Crystal, Space group, Case, Method, Remark, V/N [Å^3/atom], observed
BiAlO2S, P4mm, -, DFT (r2SCAN), -, 15.3, -
Cs₂HfF₆, "Fm3̄m, cubic", -, DFT-PBEsol, -, 21.3, Cs2HfF6 (P-3m1): volume = 19.65 Å³/atom (diffraction)
Ge₂SiN₄, "Imma, orthorhombic", biaxially strained by -0.75% in the (001) plane, DFT-PBEsol, -, 9.3, -
LaCa, "R3̄m, rhombohedral", -, SOGGA11, -, 42.0, -
HfTi₂C₃, "P3̄m1, trigonal", pressurized to 5 GPa, PET-MAD-S 1.6 (machine-learned potential), -, 12.8, -
Zr₂C, "P3̄m1, trigonal", -, AM05, -, 16.9, -
Al₅Sb₃Se₃, "Pmm2, orthorhombic", -, DFT (LDA), -, 27.4, -
Al₄P₃As, "R3m, rhombohedral", -, GFN1-xTB (tight binding), -, 21.5, -
TiO₂, "Ibam, orthorhombic", -, DFT-PBEsol, doubtful, 19.5, TiO2 (P42/mnm): volume = 10.41 Å³/atom (diffraction)
monoclinic WP₂, -, -, DFT (r2SCAN), -, 14.7, volume = 14.60 Å³/atom (diffraction)
Li₂Zn₃Al, "R3̄m, rhombohedral", -, PET-MAD-S 1.6 (machine-learned potential), -, 15.8, -
MgScIrPt, F-43m, -, hybrid DFT (HSE06), -, 15.9, -